HSEsol gives the (110) facet of TiNbSi4 in C2/m (film thickness 10.2 Å) (remark: doubtful: it includes the strain energy of another functional's geometry) a surface energy of 2.02 J/m2. DFT (LDA) gives LiNbO2 in P63/mmc a theoretical widest gap near the Fermi level of 1.600 eV and a theoretical gap between filled and empty levels of 1.600 eV. DFT-HSE06 predicts that a substitutional Ba impurity at the Sr site (Ba(Sr)) in SrMoF6 in P312 (sublattice concentration 1/6) has a theoretical gap between filled and empty levels of 2.317 eV, a net spin moment of the cell of 12 μB and a largest spin moment on one atom of 1.268 μB. DFT-HSE06 predicts that a neutral Al self-interstitial (Al(i)) in IrAl5 in I4/mcm (24-atom host supercell) has a density of states within about 0.4 eV of the Fermi level of 0.167 states/eV per atom. DFT-r2SCAN gives Al2BPAs2 in P3m1 a lattice constant a of 3.759 Å and a lattice constant c of 9.386 Å. GW (G0W0@HSE06) predicts that CaAg2GeS4 in I222 has an onset of strong absorption (10 per μm) of 3.615 eV, a reflectance at 589 nm of 19.30 %, a refractive index at 589 nm of 2.567, an extinction coefficient at 589 nm of 0.010, a refractive index at 193 nm of 2.556 and an extinction coefficient at 193 nm of 1.437. DFT-HSE06 predicts that a (10-11) film of MgAg3Ga3 (about 13 Å thick (on the ordered crystal's own axes), with Cu for the outermost Ag) has a theoretical band gap of 0.00 eV. DFT-PBEsol predicts that YHfCo4 in F-43m has a density of states within about 0.4 eV of the Fermi level of 1.252 states/eV per atom, a spin polarisation near the Fermi level of -35.20 % and a largest spin moment on one atom of 0.750 μB. vdW-DF2 gives the (11-20) surface of La2PtSe in P63/mmc (8.2 Å film) a density of states within about 0.2 eV of the Fermi level of 0.512 states/eV per atom. DFT-PBEsol predicts that the (001) surface of Mn2VS4 in C2/m (5.2 Å film) has a work function of 5.50 eV. DFT-HSE06 gives a substitutional Au impurity at the Ir site (Au(Ir)) in Ti2IrSi2 in P4/mbm (sublattice concentration 1/8) a density of states within about 0.4 eV of the Fermi level of 0.276 states/eV per atom. DFT-r2SCAN gives a two-dimensional (2D) nanosheet of hafnium disulphide a lattice constant a of 3.639 Å and a height between the outermost atoms of 2.859 Å. DFT-r2SCAN gives the (110) facet of HfZr3N4 in P4/mmm (film thickness 9.1 Å) a work function of 1.96 eV. rVV10 gives a sheet of ZrSe2 in R-3m (1 layer) a theoretical band gap of 0.52 eV. Experimentally, ZrSe2 (P-3m1) has a band gap of 1.1 eV (film, doped, 1 layer, 300 K, ARPES). DFT-PBEsol gives Sc2TaNbO8 in P2 a mean electronic relative permittivity of 5.314 and a long-wavelength refractive index (mean over directions) of 2.305. DFT-HSE06 predicts that the (110) facet of KCuH2 in C2/m (film thickness 8.3 Å) has an ionization energy of 3.96 eV. PET-OMat-S (machine-learned potential) gives a substitutional In impurity at the Ga site (In(Ga)) in Y2Rh3GaGe4 in P-4m2 (sublattice concentration 1/4) a substitution energy of 0.41 eV. PET-OMAD-S (machine-learned potential) gives Au4Ag2Li2Cd in C2/m a volume of 16.4 Å³/atom. DFT (LDA) predicts that neutral In on the Mg site (In(Mg)) in Mg3In in P63/mmc (In-rich case, periodic cell with 24 atoms) (remark: doubtful: it includes the strain energy of another functional's geometry) has a defect formation energy of -0.12 eV. DFT-r2SCAN gives a neutral Ni self-interstitial (Ni(i)) in LaPtNiAl in R3m (32-atom supercell, elemental reference states) a defect formation energy of 0.74 eV. OFR2 predicts that Mo2VSe5Te in Cm has a density of states within about 0.4 eV of the Fermi level of 0.296 states/eV per atom, a spin polarisation near the Fermi level of -15.81 % and a largest spin moment on one atom of 0.733 μB. DFT (LDA) gives TiMo2S3Se3 in Cm a theoretical widest gap near the Fermi level of 0.407 eV and a theoretical gap between filled and empty levels of 0.030 eV. DFT-HSE06 gives Zn substituting for Al in TaFe2Al in P4/mmm (1 in 8) (remark: doubtful: it includes the strain energy of another functional's geometry) a substitution energy of 2.00 eV. PBEsol+SOC predicts that the (100) facet of LiVF4 in Cmmm (film thickness 9.6 Å) has a net moment of 0.33 μB/atom.